| compound | symmetry | theory | V/N [Å^3/atom] | measured |
|---|---|---|---|---|
| Na3NbO4 | C2/m | DFT-r2SCAN | 12.1 | volume 12.25 Å³/atom (300 K, diffraction) |
| Li2BiInTe4 | No. 121 | r2SCAN+rVV10 | 31.3 | - |
| Y3ScGe3 | No. 161 | DFT-r2SCAN | 23.6 | - |
| Na4SrAs2 | R-3m | r2SCAN+rVV10 | 25.0 | - |
| Heusler PrAg2In | - | DFT-r2SCAN | 22.6 | volume 22.13 Å³/atom (diffraction) |
| NaAsS2 | No. 4 | DFT-r2SCAN | 23.7 | NaAsS2 (P21/c): volume 23.00 Å³/atom (diffraction) |
| HfAsTe | No. 71 | r2SCAN+D4 | 22.3 | - |
| Ti3Be4B4 | I4/mmm | DFT-PBEsol | 8.8 | - |